Computed values

Compound	Symmetry	System	experimental value	Functional	Remark	Result
L10 FeNi(1 0 1) surface	P4/mmm	16.5 Å thin film	-	r2SCAN meta-GGA	-	density of states within about 0.2 eV of the Fermi level 0.686 states/eV per atom; spin polarisation near the Fermi level -57.08 %; largest spin moment on one atom 3.124 μB
trigonal IrAsI	P3m1	free-standing 2D crystal, 1L nanosheet	-	PBE+D3(BJ)	-	cleavage energy 0.81 J/m2
trigonal PdPtSbBi(11-20) surface	P3m1	4.2 Å thin film	-	GGA-PBEsol	-	surface energy 0.62 J/m2
orthorhombic Zn<sub>3</sub>MgO<sub>4</sub>	Amm2	-	Mg0.25Zn0.75O (alloy, wurtzite, P63mc): band gap = 3.8 eV (film, 300 K, optical absorption)	r2SCAN meta-GGA	-	calculated widest gap near the Fermi level 1.804 eV; calculated gap between filled and empty levels 1.804 eV
alpha-cristobalite silica(1 0 0) surface	P4<sub>1</sub>2<sub>1</sub>2	7.6 Å thin film	SiO2 (amorphous): mean surface energy = 0.259 J/m² (296 K, heat of solution)	PBE+D3	doubtful: it includes the strain energy of another functional's geometry	surface energy 0.60 J/m2
rhombohedral AuNi(10-10) surface	R-3m	4.1 Å thin film	-	GGA-PBE	-	density of states within about 0.2 eV of the Fermi level 1.380 states/eV per atom; spin polarisation near the Fermi level -73.94 %; largest spin moment on one atom 0.839 μB
cubic AlLiGe	F-43m	antimony atom occupying a germanium lattice site, 1 in every 16 substituted	-	r2SCAN meta-GGA	-	lattice constant a 5.987 Å; mean distance from the doped site to its 8 nearest neighbours 2.750 Å; change in volume per atom 1.327 %
trigonal MgCaTe<sub>2</sub>	P3m1	neutral calcium on the magnesium site, referenced to the elemental phases, 36 atoms per supercell, biaxial ε<sub>∥</sub> = +1.2% in (0001)	-	MACE-MPA-0 (machine-learned potential)	-	formation energy -1.13 eV